{"formula": "monoclinic ordered MoS0.75Te1.25", "sg": "Pm", "xc": "vdW-DF-cx", "average volume per atom [Å3/atom]": 24}
{"formula": "PtTe", "sg": "R-3m", "case": "+3% uniaxial strain along [1-100]", "xc": "DFT-LDA", "average volume per atom [Å3/atom]": 22, "experiment": "unstrained PtTe (R-3m): volume = 22.65 Å³/atom (diffraction)"}
{"formula": "Hg2STe", "sg": "R-3m", "xc": "DFT (PBEsol)", "average volume per atom [Å3/atom]": 24}
{"formula": "tetragonal Si3CGe2", "sg": "I-4m2", "xc": "DFT (PBEsol)", "average volume per atom [Å3/atom]": 17}
{"formula": "Se", "sg": "C2/m", "xc": "DFT (PBE)", "average volume per atom [Å3/atom]": 23, "experiment": "Se (P21/c): volume = 29.25 Å³/atom (150 K, diffraction)"}
{"formula": "Cu2InAlTe4", "sg": "I-4", "xc": "PBE+D3", "average volume per atom [Å3/atom]": 29}
{"formula": "orthorhombic Mo2RuCoSi2", "sg": "Pmmm", "case": "(001) biaxial strain, ε = -1.2%", "xc": "DFT (PBE)", "average volume per atom [Å3/atom]": 15}
{"formula": "In2AlSb3", "sg": "C2221", "xc": "vdW-DF-cx", "average volume per atom [Å3/atom]": 33}
{"formula": "ScBiO2Te", "sg": "I4mm", "xc": "MACE-MPA-0+D3(BJ) (machine-learned potential)", "average volume per atom [Å3/atom]": 18}
{"formula": "hexagonal Ta5As6", "sg": "P63/mcm", "xc": "SevenNet-0 (machine-learned potential)", "average volume per atom [Å3/atom]": 18}
{"formula": "GaAs (gallium arsenide)", "xc": "PBE+D3", "average volume per atom [Å3/atom]": 24, "experiment": "volume = 22.59 Å³/atom (diffraction)"}
{"formula": "rhombohedral InGaSeTe", "sg": "R3m", "case": "(0001) biaxial strain, ε = -3%", "xc": "SevenNet-0+D3(BJ) (machine-learned potential)", "average volume per atom [Å3/atom]": 28}
{"formula": "tetragonal LiBiPb2O6", "sg": "P4/mmm", "xc": "r2SCAN meta-GGA", "average volume per atom [Å3/atom]": 15}
{"formula": "orthorhombic In2B4N3P3", "sg": "Amm2", "case": "at 8 GPa", "xc": "PET-OMAD-S+D3(BJ) (machine-learned potential)", "average volume per atom [Å3/atom]": 12}
{"formula": "orthorhombic SnGe2", "sg": "Pnnm", "xc": "DFT (PBE)", "average volume per atom [Å3/atom]": 24}
{"formula": "rhombohedral AgGaOSe", "sg": "R3m", "xc": "MACE-MPA-0 (machine-learned potential)", "average volume per atom [Å3/atom]": 16}
{"formula": "rhombohedral Hf8C5", "sg": "R-3m", "xc": "r2SCAN meta-GGA", "average volume per atom [Å3/atom]": 15}
{"formula": "rhombohedral ordered Ge0.25Si0.75", "sg": "R3m", "case": "(0001) biaxial strain, ε = -3%", "xc": "DFT (PBEsol)", "average volume per atom [Å3/atom]": 20}
{"formula": "MgHgSe2", "sg": "P63mc", "xc": "PET-MAD-S 1.6 (machine-learned potential)", "average volume per atom [Å3/atom]": 28}
{"formula": "hexagonal ZrMoN2", "sg": "P-6m2", "case": "at 7.5 GPa", "xc": "PET-OMat-S (machine-learned potential)", "average volume per atom [Å3/atom]": 11}
{"formula": "orthorhombic Hf4Ti4Si5", "sg": "Cmmm", "case": "(001) biaxial strain, ε = +3%", "xc": "DFT (PBE)", "average volume per atom [Å3/atom]": 19}
{"formula": "NaLi2S3", "sg": "Amm2", "xc": "DFT-LDA", "average volume per atom [Å3/atom]": 18}
{"formula": "rhombohedral TlInTe3", "sg": "R3m", "xc": "PBE+D3(BJ)", "average volume per atom [Å3/atom]": 30}
{"formula": "orthorhombic Sr3FeSn2Sb", "sg": "Cmce", "xc": "DFT (PBE)", "average volume per atom [Å3/atom]": 34}
{"formula": "CdTe (cadmium telluride)", "case": "(111) biaxial strain, ε = +3%", "xc": "bond-order (force field)", "average volume per atom [Å3/atom]": 35, "experiment": "unstrained CdTe (F-43m): volume = 34.01 Å³/atom (diffraction)"}
{"formula": "monoclinic Sb2STe2", "sg": "Cm", "xc": "r2SCAN+D3(BJ)", "average volume per atom [Å3/atom]": 31}
{"formula": "monoclinic Ca3MnO4", "sg": "C2/m", "case": "(010) biaxial strain, ε = -0.5%", "xc": "LDA+U", "average volume per atom [Å3/atom]": 12}
{"formula": "monoclinic ZrTi2PdSi4", "sg": "Pm", "xc": "DFT (PBEsol)", "average volume per atom [Å3/atom]": 15}
{"formula": "ScVC2", "sg": "R-3m", "case": "-2.4% biaxial strain in the (10-10) plane", "xc": "PET-OMat-S (machine-learned potential)", "average volume per atom [Å3/atom]": 10}
{"formula": "trigonal ordered Ge0.375Si0.625", "sg": "P3m1", "case": "(0001) biaxial strain, ε = -2%", "xc": "DFT (PBE)", "average volume per atom [Å3/atom]": 21}
{"formula": "tetragonal Co2HfV2", "sg": "I4/mmm", "xc": "DFT (PBE)", "average volume per atom [Å3/atom]": 15}
{"formula": "orthorhombic PbTiO3 (PTO)", "sg": "Imma", "xc": "MACE-MPA-0 (machine-learned potential)", "average volume per atom [Å3/atom]": 13, "experiment": "PbTiO3 (P4mm): volume = 12.62 Å³/atom (298 K, diffraction)"}